DFT results

DFT-r2SCAN run on ZrHfSr2O6 (Cm, no. 8) (remark: doubtful: two programs disagree under PBEsol) finished: length of lattice vector a = 11.70 angstrom
DFT-HSE06 run on ordered CdS0.6Te0.4 (I-4m2, no. 119) finished: length of lattice vector a = 4.373 angstrom, lattice parameter c = 30.43 angstrom, ρ = 5.212 g/cm^3, mean nearest-neighbour distance = 2.645 angstrom, minimum first-shell distance around S = 2.574 angstrom, distance from sulfur to the furthest atom in its first coordination sphere = 2.585 angstrom
DFT-HSE06 run on Au2S (Pn-3m, no. 224), under 1 GPa pressure finished: length of lattice vector a = 5.280 angstrom, ρ = 9.611 g/cm^3, mean nearest-neighbour distance = 2.286 angstrom, minimum first-shell distance around S = 2.286 angstrom, distance from sulfur to the furthest atom in its first coordination sphere = 2.286 angstrom, volume change = -1.343 % [measured: Au2S (Pn-3m) at ambient pressure: a = 5.021 Å (diffraction); Au2S (cubic, Pn-3m) at ambient pressure: density = 11 g/cm³ (298 K)]
rVV10 run on N2S3O2 (C2/c, no. 15) (remark: doubtful) finished: length of lattice vector a = 16.16 angstrom, cell length b = 4.451 angstrom [measured: a = 16.329, b = 4.518 Å (X-ray structure determination, on the paper's own axes)]
DFT-HSE06 run on Sn3BaO4 (P-62c, no. 190) finished: length of lattice vector a = 7.711 angstrom, lattice parameter c = 6.072 angstrom, ρ = 5.921 g/cm^3, mean nearest-neighbour distance = 2.171 angstrom
DFT-r2SCAN run on Sr3BPO3 (P6_3/mmc, no. 194) finished: length of lattice vector a = 5.262 angstrom, lattice parameter c = 12.74 angstrom, ρ = 3.833 g/cm^3, mean nearest-neighbour distance = 2.047 angstrom, average distance between Sr and its 3 nearest neighbours = 2.560 angstrom [measured: a = 5.259, c = 12.706 Å (diffraction)]
DFT-r2SCAN run on SrBa2SO6 (Fm-3m, no. 225), under 1.5 GPa pressure finished: length of lattice vector a = 8.152 angstrom, ρ = 6.011 g/cm^3, mean nearest-neighbour distance = 2.003 angstrom, minimum first-shell distance around Sr = 2.385 angstrom, distance from strontium to the furthest atom in its first coordination sphere = 2.385 angstrom, volume change = -1.139 %
DFT-r2SCAN run on GaInAg2S4 (I-4, no. 82) finished: length of lattice vector a = 5.823 angstrom, lattice parameter c = 10.87 angstrom, ρ = 4.761 g/cm^3, mean nearest-neighbour distance = 2.380 angstrom
DFT-HSE06 run on BiIn2SbS6 (Pmn2_1, no. 31), biaxial ε_∥ = +1.5%, (100) plane finished: length of lattice vector a = 3.869 angstrom, cell length b = 9.521 angstrom, lattice parameter c = 13.84 angstrom, ρ = 4.905 g/cm^3, mean nearest-neighbour distance = 2.548 angstrom, minimum first-shell distance around S = 2.451 angstrom
DFT-HSE06 run on Ba2ScTaO6 (P4/mmm) finished: length of lattice vector a = 5.841 angstrom, lattice parameter c = 4.097 angstrom, ρ = 7.088 g/cm^3, mean nearest-neighbour distance = 2.181 angstrom
DFT-r2SCAN run on AlIn3PAs3 (P3m1, no. 156) finished: length of lattice vector a = 4.191 angstrom, lattice parameter c = 13.85 angstrom, ρ = 4.942 g/cm^3, mean nearest-neighbour distance = 2.552 angstrom
DFT-r2SCAN run on WYN3 (R3c, no. 161), -2% [11-20] uniaxial strain finished: length of lattice vector a = 5.571 angstrom, lattice parameter c = 13.85 angstrom, ρ = 8.574 g/cm^3, mean nearest-neighbour distance = 1.956 angstrom, minimum first-shell distance around W = 1.837 angstrom, distance from tungsten to the furthest atom in its first coordination sphere = 1.899 angstrom
r2SCAN+D3(BJ) run on ordered WS0.75Se1.25 (P3m1, no. 156), biaxial ε_∥ = +1.2%, (0001) plane finished: length of lattice vector a = 3.286 angstrom, lattice parameter c = 25.54 angstrom, ρ = 8.528 g/cm^3, mean nearest-neighbour distance = 2.477 angstrom, minimum first-shell distance around Se = 2.526 angstrom, distance from selenium to the furthest atom in its first coordination sphere = 2.533 angstrom
DFT-r2SCAN run on chalcopyrite SnZnP2 (I-42d, no. 122) finished: length of lattice vector a = 5.647 angstrom, lattice parameter c = 11.32 angstrom, ρ = 4.527 g/cm^3, mean nearest-neighbour distance = 2.414 angstrom [measured: a = 5.65, c = 11.3 Å, density = 4.53 g/cm³ (chalcopyrite, from lattice constants)]
r2SCAN+D3(BJ) run on Pt2HfS2Se4 (C2/m, no. 12) finished: length of lattice vector a = 13.57 angstrom, cell length b = 3.678 angstrom, lattice parameter c = 8.209 angstrom, ρ = 7.960 g/cm^3, mean nearest-neighbour distance = 2.483 angstrom, angle between the a and c axes of the conventional cell = 105.0 °
DFT-r2SCAN run on GaAlNP (P1, no. 1) finished: length of lattice vector a = 6.028 angstrom, cell length b = 6.030 angstrom, lattice parameter c = 6.147 angstrom, ρ = 3.854 g/cm^3, mean nearest-neighbour distance = 2.050 angstrom, minimum first-shell distance around P = 2.244 angstrom
DFT-r2SCAN run on SnSi5 (P3m1), +1.5% biaxial strain in the (0001) plane finished: length of lattice vector a = 4.036 angstrom, lattice parameter c = 9.722 angstrom, ρ = 3.138 g/cm^3, mean nearest-neighbour distance = 2.395 angstrom, minimum first-shell distance around Si = 2.343 angstrom, distance from silicon to the furthest atom in its first coordination sphere = 2.600 angstrom
DFT-r2SCAN run on GaAl2N3 (P4/nmm), at 20 GPa finished: length of lattice vector a = 2.837 angstrom, lattice parameter c = 12.06 angstrom, ρ = 5.672 g/cm^3, mean nearest-neighbour distance = 1.973 angstrom, minimum first-shell distance around N = 1.954 angstrom, distance from nitrogen to the furthest atom in its first coordination sphere = 2.112 angstrom
DFT-r2SCAN run on PbSi4C (Imm2, no. 44) (remark: doubtful: the k-mesh, or the interpolation on it, may be too coarse) finished: length of lattice vector a = 3.469 angstrom, lattice parameter c = 17.13 angstrom, minimum first-shell distance around C = 1.963 angstrom, distance from carbon to the furthest atom in its first coordination sphere = 1.963 angstrom
DFT-r2SCAN run on Pt3W (Pmmm, no. 47) finished: length of lattice vector a = 2.777 angstrom, cell length b = 3.971 angstrom, lattice parameter c = 5.524 angstrom, ρ = 20.96 g/cm^3, mean nearest-neighbour distance = 2.716 angstrom
DFT-r2SCAN run on orthorhombic NiGe (Pnma, no. 62), +1.5% [010] uniaxial strain finished: length of lattice vector a = 5.250 angstrom, cell length b = 3.517 angstrom, lattice parameter c = 5.779 angstrom, ρ = 8.175 g/cm^3, mean nearest-neighbour distance = 2.325 angstrom, minimum first-shell distance around Ni = 2.325 angstrom [measured: NiGe (Pnma): a = 5.381, b = 3.428, c = 5.811 Å (on the paper's own axes)]
DFT-HSE06 run on Al3Ga2P4As (Imm2, no. 44), under 2 GPa pressure finished: length of lattice vector a = 3.870 angstrom, cell length b = 3.871 angstrom, lattice parameter c = 27.34 angstrom, ρ = 3.398 g/cm^3, mean nearest-neighbour distance = 2.363 angstrom, minimum first-shell distance around P = 2.356 angstrom
DFT-HSE06 run on Ga2In5P5As2 (R3m, no. 160), biaxial ε_∥ = -0.75%, (0001) plane finished: length of lattice vector a = 4.096 angstrom, lattice parameter c = 71.24 angstrom, ρ = 4.900 g/cm^3, mean nearest-neighbour distance = 2.480 angstrom, minimum first-shell distance around As = 2.495 angstrom, distance from arsenic to the furthest atom in its first coordination sphere = 2.642 angstrom
DFT-r2SCAN run on Nb2O5 (C2/m) finished: length of lattice vector a = 8.343 angstrom, cell length b = 6.781 angstrom, ρ = 3.629 g/cm^3, mean nearest-neighbour distance = 1.852 angstrom, angle between the a and c axes of the conventional cell = 128.4 ° [measured: Nb2O5 (phase not stated): density = 4.47 g/cm³ (theoretical (fully dense))]